Calculated properties

CF-type calcium monoaluminate by first-order quasi-harmonic phonons in HSE06 (with r2SCAN's k-mesh correction) => quasi-harmonic atomic volume at 300 K (HSE06) 9.50 Å^3/atom, absolute ratio of negative- to positive-Grüneisen mode contributions to thermal expansion at 300 K (HSE06) 0.00 %; vs observed: CaAl2O4 (P21/c): volume 12.73 Å³/atom (diffraction)
BaH₂O in P4/nmm by DD-r2SCANH with spin-orbit coupling => theoretical bandgap energy 5.08 eV
In₅Zr₄ in I4/mmm by r2SCAN meta-GGA => relative spread of the superconducting gap over the Fermi surface (r2SCAN, with any SOC correction) 98 %, clean-limit London penetration depth 86 nm, clean-limit coherence length (r2SCAN, with any SOC correction) 35 nm, λ⟨ω²⟩ (r2SCAN, with any SOC correction) 143 meV², α²F-weighted log-average phonon energy from r2SCAN, including any correction for SOC 8.9 meV
In₄LiSr(112) slab in Cmcm by r2SCAN meta-GGA => surface energy per unit area 0.56 J/m^2
monoclinic lithium metastannate by G₀W₀@r2SCAN, before the exciton => theoretical G₀W₀ quasiparticle gap (excitonic effects neglected) 6.03 eV
Hg2Nb2O7 in Fd-3m by HSE06, of the electrons alone, at long wavelengths => birefringence 0.000, refractive index 2.447
AlLa₃O in Pm3̄m by r2SCAN+rVV10 => magnetization M 0.00 Bohr magnetons per atom
AlAs₃Sr₃ in Cmce by HSE06 hybrid DFT => theoretical smallest direct gap 1.58 eV, theoretical SOC-corrected band gap 1.52 eV
HfSi₂Ta₃ in Fmm2 by r2SCAN, for the best-conducting or the mean polarisation (remark: above a zero of ε1 at 1.45 eV that is too damped to count) => first plasmon energy E_p (best-conducting or mean polarisation) 20.95 eV
NiO₂₄P₆V₄ in P1̄ by r2SCAN+U => theoretical density 3.47 g/cc, energy above the convex hull of competing phases 43 meV per atom
Nd2RuC4 in Ibam by r2SCAN meta-GGA (remark: 4f levels left out) => theoretical bandgap energy 0.00 eV
beta-dimagnesium silicide by rev-vdW-DF2 => mean atomic volume 21.3 Å^3/atom; vs observed: volume 21.22 Å³/atom (diffraction)
RhSi₃Th in I4mm by r2SCAN meta-GGA => theoretical density 7.93 g/cc, energy above the convex hull of competing phases -15 meV per atom, crystal binding energy relative to isolated atoms 5.91 eV/atom, total DOS at the Fermi energy 0.31 per eV per atom
BaO₇Sr₂Ti₂ in I4/mmm by r2SCAN meta-GGA => maximum zone-center phonon frequency without the nonanalytic correction 639 cm^-1, Raman efficiency of the most intense line between 120 and 400 cm⁻¹ 89.0 10⁻⁹ per cm and steradian, Raman area ratio A_peak/A_total (strongest peak within 120–400 cm⁻¹ over full spectrum) 8 %, combined scattering efficiency of all Raman peaks from 120 to 400 cm⁻¹ (longitudinal optical phonons omitted) 217.3 10⁻⁹ per cm and steradian
perovskite praseodymium scandium oxide by HSE06 hybrid DFT (remark: 4f levels left out) => theoretical smallest direct gap 6.10 eV, theoretical SOC-corrected band gap 6.06 eV; vs observed: band gap 4.74 eV
RbAlF4 in Pmmn by HSE06 hybrid DFT => theoretical smallest direct gap 9.62 eV